Simulation summary

- PtNiAl (P3m1): DFT-PBE formation energy -0.43 eV per atom
- Zr2Ti2NbN5 (Immm): LAK volume 11.1 Å³ per atom
- Li3PO4 (Pmn21), on the lattice of Li3VO4: DFT-r2SCAN mean electron effective mass 0.61 electron masses
- wurtzite InSb (P63mc): PBE+D3 bulk modulus 42 GPa [lab value: InSb (zincblende, F-43m): bulk modulus 47 GPa]
- Cu2FeSnSe4 (Fmm2), -1.6% biaxial strain in the (100) plane: DFT-PBE net magnetic moment 0.00 μB per atom
- 4H diamond (C) (P63/mmc): DFT-PBEsol (remark: without LO-TO splitting) highest zone-center phonon frequency 1317 cm⁻¹ [lab value: C (diamond, Fd-3m): highest zone-centre phonon 1332 cm⁻¹ (single crystal, T2g, Raman)]
- wurtzite BP (P63mc): PBEsol+D3(BJ) mean electronic relative permittivity 9.292 [lab value: BP (zinc-blende, F-43m): electronic permittivity 8.2]
- LaBi2 (Cmce): PBE+D3(BJ) (remark: doubtful) density of states within about 0.4 eV of the Fermi level 0.442 states/eV per atom
- GeSe2 (Fdd2), +0.75% biaxial strain in the (001) plane: SevenNet-0 (machine-learned potential) (remark: doubtful: it relaxed to a cell whose proportions differ from the given one's by over 8%) volume 36.1 Å³ per atom
- Hg2SeTe (R3m): DFT-r2SCAN (remark: without LO-TO splitting) highest zone-center phonon frequency 159 cm⁻¹
- YNbO4 (P-4m2), at 12 GPa: DFT-PBE (remark: doubtful) mean electron effective mass 0.61 electron masses
- Y2SSe2 (P-6m2), +2% biaxial strain in the (0001) plane, other dimensions held: DFT-PBEsol lowest optical phonon at the zone centre (negative if imaginary) 41.19 cm⁻¹, mean electronic relative permittivity 6.350
- YSc5N6 (P2/m): PET-OMAD-S (machine-learned potential) bulk modulus 194 GPa
- chalcopyrite AgGaS2, started as I-42d: SevenNet-0+D3(BJ) (machine-learned potential) volume 21.2 Å³ per atom [lab value: volume 21.30 Å³/atom (diffraction)]
- bütschliite K2CaC2O6: PBE0@PBE computed smallest direct gap 7.296 eV
- MgCdZn2O4 (Pm): DFT-PBE volume 16.9 Å³ per atom
- GeSc2Se2Te2 (I-4m2), -2.4% biaxial strain in the (001) plane: DFT-r2SCAN hole mass (harmonic mean over directions) 0.167 m_e, energy relative to the unstrained cell 15.51 meV/atom, mean in-plane stress, positive in tension -4.133 GPa
- KMgHBr2 (Pmmm): DFT (LDA) formation energy -1.49 eV per atom
- SbTaO4 (Cmmm): HSE06@PBE computed band gap 1.82 eV [lab value: SbTaO4 (Pna21): band gap 3.7 eV (powder, diffuse reflectance)]
- TiVO4 (Cmmm), +3% biaxial strain in the (001) plane, other dimensions held: DFT-PBE computed band gap 0.00 eV
- CdGeSi2O7 (C2): RPBE (remark: doubtful: it includes the strain energy of another functional's geometry) formation energy -2.00 eV per atom
- B2 RhAl: DFT-r2SCAN volume 13.2 Å³ per atom
- defect chalcopyrite CdGa2Se4: DFT-PBEsol static dielectric constant 11.0 [lab value: static permittivity 9.7 (in the basal plane)]
- V3S4 (P63/m): WC volume 16.2 Å³ per atom [lab value: volume 16.89 Å³/atom (100 K, diffraction)]